DFT results

sinoite (disilicon dinitride oxide), +1.2% (010) biaxial strain by PBEsol → volume per atom 12 Å3/atom [experimental value: unstrained Si2N2O (Cmc21): volume 11.70 Å³/atom (diffraction)]